Computed values

hexagonal Rb3Sb (P6_3/mmc, No. 194) was studied in PBEsol, where its formation energy per atom equals -0.4 eV/atom.

Ga3AlP4 (I-42m) was studied in PBE, where its formation energy per atom equals -0.5 eV/atom.

A 2D form of HfSTe (P6_3mc, No. 186) (1 layer) was studied in PET-OMAD-S (machine-learned potential) (remark: doubtful: it includes the strain energy of another functional's geometry), where its formation energy per atom equals -1.1 eV/atom.

ordered Mg0.4Hg0.2Zn0.4Te (R3m, No. 160) was studied in PBEsol+D3(BJ), where its formation energy per atom equals -0.4 eV/atom.

Within rev-vdW-DF2, Hf3TiS8 (P2/m) (remark: doubtful: it includes the strain energy of another functional's geometry) is found to have a formation energy per atom of -1.7 eV/atom.

Mg2Cd2CaZnO6 (Cm, No. 8) was studied in PBEsol+D3(BJ) (remark: doubtful: it includes the strain energy of another functional's geometry), where its formation energy per atom equals -2.0 eV/atom.

olivine-type Mg2SnS4 was studied in MACE-MPA-0 (machine-learned potential), where its formation energy per atom equals -1.0 eV/atom.

ordered Si0.5Ge0.4Sn0.1 (Imm2, No. 44) was studied in PBE, where its formation energy per atom equals 0.1 eV/atom.

A sheet of BiSbS3 was studied in PBEsol, where its formation energy per atom equals -0.3 eV/atom.

Within PBE, delta-WN (P-6m2) (remark: doubtful: it includes the strain energy of another functional's geometry) is found to have a formation energy per atom of -0.1 eV/atom. In experiments on WN (P-6m2), the formation enthalpy is -24.5 kJ/mol, or -0.127 eV/atom (δ, WC-type, 298 K).

Within PBE, Hf3Zr2C5 (R-3m) is found to have a formation energy per atom of -1.0 eV/atom.

iridarsenite (IrAs2) was studied in PBE (remark: doubtful: it includes the strain energy of another functional's geometry), where its formation energy per atom equals -0.4 eV/atom.

Within optB88-vdW, tetragonal WSi2 (I4/mmm) (remark: doubtful: it includes the strain energy of another functional's geometry) is found to have a formation energy per atom of -0.1 eV/atom. In the lab, it shows a formation enthalpy of -92.885 kJ/mol, or -0.32089 eV/atom.

A 2D form of 1T-PtSSe (1 layer) was studied in LDA (remark: doubtful: it includes the strain energy of another functional's geometry), where its formation energy per atom equals -0.4 eV/atom.

Within PET-MAD-S 1.6 (machine-learned potential), Hf2CN (P-3m1) is found to have a formation energy per atom of -1.4 eV/atom.

Within PBEsol, Mn3Fe3SbP2 (P-6, No. 174) is found to have a formation energy per atom of -0.4 eV/atom.

ordered In0.8Ga0.2P (R3m, No. 160) was studied in r2SCAN (remark: doubtful: it includes the strain energy of another functional's geometry), where its formation energy per atom equals -0.4 eV/atom.

MnP-type NiSi (Pnma, No. 62) was studied in PBE, where its formation energy per atom equals -0.5 eV/atom. As measured, it has a formation enthalpy of -86.3 kJ/mol, or -0.447 eV/atom.

Ag2Ni3Sn2 (C2/m) was studied in PET-OMat-S (machine-learned potential), where its formation energy per atom equals 0.0 eV/atom.

Zr2NbMn8Al (P3m1, No. 156) was studied in PBE, where its formation energy per atom equals -0.2 eV/atom.

Within PBE+D3(BJ), In2AlPAs2 (Cm, No. 8) (remark: doubtful: it includes the strain energy of another functional's geometry) is found to have a formation energy per atom of -0.3 eV/atom.

Within LDA, a 2D form of ordered W0.5Mo0.5Se2 (C2/m, No. 12) (1 layer) (remark: doubtful: it includes the strain energy of another functional's geometry) is found to have a formation energy per atom of -0.6 eV/atom.

Within LAK, MgGeAs2 (I-42d) (remark: doubtful: it includes the strain energy of another functional's geometry) is found to have a formation energy per atom of -0.3 eV/atom.

Within r2SCAN, TaSi3C2Ge2 (P3m1, No. 156) (remark: doubtful: it includes the strain energy of another functional's geometry) is found to have a formation energy per atom of 0.3 eV/atom.

ScAlGa6O12 (P1) was studied in LDA (remark: doubtful: it includes the strain energy of another functional's geometry), where its formation energy per atom equals -2.5 eV/atom.

Ag2In5 (C2/m, No. 12) was studied in PBEsol, where its formation energy per atom equals 0.0 eV/atom.

Within r2SCAN, MgO (Fm-3m, No. 225) (remark: doubtful: it includes the strain energy of another functional's geometry) is found to have a formation energy per atom of -3.0 eV/atom. As measured, MgO (Fm-3m) has a formation enthalpy of -601.7 kJ/mol, or -3.118 eV/atom (298 K, Kubaschewski thermochemical tables).

Ge2Sb2Se2Te2S (Cm, No. 8) was studied in r2SCAN (remark: doubtful: it includes the strain energy of another functional's geometry), where its formation energy per atom equals -0.1 eV/atom.

AgCuIn4 (I422) was studied in PBE+D3 (remark: doubtful: it includes the strain energy of another functional's geometry), where its formation energy per atom equals 0.0 eV/atom.

Within PBE+D3(BJ), a 2D form of TiSSe (P-3m1, No. 164) (1 layer) is found to have a formation energy per atom of -1.0 eV/atom.

HfSeTe (P3m1, No. 156) was studied in SevenNet-0 (machine-learned potential) (remark: doubtful: it includes the strain energy of another functional's geometry), where its formation energy per atom equals -1.1 eV/atom.

In2NAs (Pmn2_1, No. 31) was studied in r2SCAN, where its formation energy per atom equals -0.1 eV/atom.